Computed values

| compound | space group | system | functional | remark | result | expt. |
|---|---|---|---|---|---|---|
| Ti₂VIr₂CoAl₂ | I222 | - | GGA-PBEsol | - | mean density of states in a window of roughly ±0.4 eV centred on E_F 0.562 states/eV per atom; spin polarization near E_F -30.47 %; largest single-site spin moment (m_max) 1.630 μ_B; relative energy taking the P4̄m2 atomic ordering with 100% unlike-species pairs as zero 19.31 meV atom⁻¹ | - |
| BeCu₃S₄ | P4̄3m | - | AM05 | - | formation energy -0.3 eV per atom | - |
| TiWNi₂Si₂ | P2₁/m | P = 7.5 GPa | LAK | - | mean density of states in a window of roughly ±0.4 eV centred on E_F 0.567 states/eV per atom | - |
| CaAl2Sb | P4/mmm | on the lattice of CaIn2Sb | HSE | - | mean density of states in a window of roughly ±0.2 eV centred on E_F 0.426 states/eV per atom | - |
| CsMgIrCl6 | P312 | - | HSE | - | theoretical band gap E_g 3.9 eV | - |
| Ni₉Al₂Si | P4/mmm | P = 4.5 GPa | r²SCAN | - | lattice parameter along the a axis 3.481 Å; length of lattice vector c 10.44 Å; crystallographic density D_x 8.014 g/cm^3; average nearest-neighbor distance ⟨d_NN⟩ 2.440 Å; shortest Al–X distance (X in the first shell) 2.462 Å; first-shell Al bond distance (max.) 2.494 Å | - |
| Sr₂IrPtSi₂ | P4̄m2 | +5.4% [100]/[001] shear strain | BLYP | - | mean density of states in a window of roughly ±0.2 eV centred on E_F 0.391 states/eV per atom; energy difference ΔE with respect to the unstrained lattice 5.702 meV atom⁻¹; shear stress σ_s 1.314 GPa | - |
| In₃Ga₂AlP₆ | Pm | +6.75% [010]/[100] shear strain | PET-OMat-S (machine-learned potential) | - | energy difference ΔE with respect to the unstrained lattice 16.89 meV atom⁻¹; shear stress σ_s 3.427 GPa | - |
| RbAu₂PSe₄ | I222 | +1.5% biaxial strain parallel to (001) | HSE | - | conduction-band effective mass 0.36 m0 | - |
| Na2BiFeO4 | P2/m | - | CAM-B3LYP | - | net magnetic moment μ 0.0 μ_B/atom | - |
| Sc₄Se | Cmce | - | SevenNet-0 (machine-learned potential) | - | lowest Γ-point phonon frequency excluding acoustic modes (imaginary reported as negative) 64.24 cm⁻¹ | - |
| KFeO₃ | R3̄ | - | r²SCAN | doubtful | hole effective mass (harmonic mean over directions) 3.534 m0 | - |
| Na₂PbBr₄ | C2/m | - | PET-MAD-S 1.6 (machine-learned potential) | - | formation energy -1.5 eV per atom | - |
| Cs₄Ca₄AsPSb₂ | Aem2 | - | r²SCAN | - | lattice parameter along the a axis 10.61 Å; b 10.61 Å; length of lattice vector c 17.11 Å; crystallographic density D_x 3.593 g/cm^3; average nearest-neighbor distance ⟨d_NN⟩ 3.278 Å; shortest Cs–X distance (X in the first shell) 3.818 Å | - |
| NiWO₄ | P2/c | under uniaxial strain of +4.5% in the [010] direction, other dimensions fixed | HSE | doubtful: two programs disagree under PBEsol | theoretical band gap E_g 3.7 eV | unstrained NiWO4 (wolframite, P2/c): band gap 2.97 eV |
| alpha-CO | - | - | HSE06+BSE | - | exciton binding energy (lowest direct state) 5.155 eV; first bright exciton energy E_X 2.953 eV; refractive index at 589 nm including excitonic effects 1.551 | CO (P213): refractive index 1.3 (film, at 632.8 nm, 20 K, laser interferometry) |